Compound; Symmetry; System; Functional; Result; experimental value
cubic potassium zinc fluoride; -; -; a hybrid's calculation of manganese's light (HSE06 ΔSCF on r²SCAN+U's structure, scaled to measurement); luminescence energy of divalent manganese 2.137 eV; -
orthorhombic HoGeSi(151) surface; Cmcm, #63; -; r2SCAN; surface energy σ 0.96 J/m2; -
trigonal SnAg2BaS4(0001) surface; P3121, #152; -; r2SCAN; surface energy σ 0.37 J/m2; -
ThCu4Al8; I4/mmm; -; r2SCAN; formation energy -0.30 eV atom⁻¹; -
Cd7Pb2; R-3m; -; r2SCAN; formation energy 0.04 eV atom⁻¹; -
monoclinic La16Si23CO72; Cm, #8; -; r2SCAN; formation energy -3.29 eV atom⁻¹; -
hexagonal Pd6LaAs4; P-6m2, #187; -; r2SCAN; "ρ 9.38 g cm⁻³; energy relative to the most stable decomposition products 58 meV per atom; energy of cohesion 4.25 eV atom⁻¹; DOS at EF 0.46 per eV per atom"; -
orthorhombic Al3Sr3Si2; Cmcm, #63; -; r2SCAN; "rigidity modulus 34 GPa; elastic modulus (E) 83 GPa"; -
Y2Zr2N3; R-3m; -; r2SCAN; "ρ 6.19 g cm⁻³; energy relative to the most stable decomposition products 97 meV per atom; energy of cohesion 6.47 eV atom⁻¹; DOS at EF 0.42 per eV per atom"; -
trigonal NiMoP8; P-31c, #163; -; r2SCAN; atomic volume 14.8 Å^3/atom; volume 14.63 Å³/atom (diffraction)
orthorhombic ZrBi2O5; Pnma, #62; nitrogen at the oxygen position; the study of a defect (r²SCAN, against HSE06's band edges); defect formation energy E_f (EF at midgap, most favorable chemical potentials) 2.90 eV; -
monoclinic AuGeAs; C2, #5; -; r²SCAN+rVV10; formation energy -0.08 eV atom⁻¹; -
orthorhombic MnNa2As2(010) surface; Ibam, #72; -; RPBE; E_ads(N) from RPBE 0.67 eV; -
HoCrO3; Pnma; -; r²SCAN+rVV10; "conduction-band density of states effective mass 3.75 mₑ; valence-band DOS effective mass 9.86 mₑ; smallest vertical gap to the next band up among states near the conduction band edge 0.00 eV; electron effective mass in the lightest direction 1.20 mₑ; electron effective mass in the heaviest direction 1.51 mₑ; absolute CBM offset between spin channels 0.00 eV"; -
Cu16InAl15Se24S8; P1; -; HSEsol; total magnetic moment per atom 0.00 Bohr magnetons per atom; -
cubic LiBC4N4 (lithium tetracyanoborate); P-43m, #215; (100) facet; r2SCAN; surface energy σ 0.30 J/m2; -